Computed values

According to r2SCAN+rVV10, KS4 [C2, No. 5] has a V/N of 28 Å^3/atom. According to r2SCAN+rVV10, ordered CdBeTe0.5Se1.5 [C2, No. 5] has a V/N of 23 Å^3/atom. According to r2SCAN, Pd5LaCs2As2 [Cmcm, No. 63] has a V/N of 25 Å^3/atom. According to HSEsol, Cd27Be6Ga2S35 [P1] has a V/N of 22 Å^3/atom. According to PBEsol, Ni4ThNd [P6/mmm, No. 191] has a V/N of 18 Å^3/atom. At the r2SCAN+rVV10 level, Ca2Ag5Bi5Ge5OHSe16F [P2_1/m, No. 11] shows a V/N of 23 Å^3/atom. According to r2SCAN, BiGd2O2 [I4/mmm, No. 139] has a V/N of 21 Å^3/atom. According to r2SCAN+rVV10, ordered Mg0.375Cd0.375Zn0.25S [R3m, No. 160] has a V/N of 23 Å^3/atom. According to r2SCAN+rVV10, ordered Tl3CdBr1.5Cl3.5 [Cm, No. 8] has a V/N of 29 Å^3/atom. At the HSE06 level, AlZn2PN4 [Pc, No. 7] shows a V/N of 10 Å^3/atom. In experiments on Na2AgAs (C2221), the volume is 22.60 Å³/atom (diffraction). According to r2SCAN+rVV10, Na2AgAs [Pnma] has a V/N of 23 Å^3/atom. At the r2SCAN+rVV10 level, Sn8In3Rh9Rb3 [P-6m2, No. 187] shows a V/N of 25 Å^3/atom.